Simulation summary

When monoclinic BiVO4 (C2/c) is calculated with r²SCAN, the formation energy per atom is -2.1 eV/atom.
When TiNbGe (P-62m) is calculated with GGA-PBEsol (remark: doubtful: the average over energy may be far from the value at the Fermi level itself, and can even change the other way), the average DOS within approximately ±0.2 eV of the Fermi level is 0.762 states/eV per atom.
We ran r²SCAN on Zn2Cd2SSe2Te (P1) and found that its me* is 0.12 m₀.
We ran rev-vdW-DF2 on CdI2-type SiS2 (+1.5% uniaxial strain along [11-20]) (remark: without LO-TO splitting) and found that its highest Γ-point phonon frequency is 552 cm-1. Measurements on unstrained SiS2 (bulk chain structure of edge-sharing tetrahedra, Ibam) find a highest zone-centre phonon of 630 cm⁻¹ (Raman).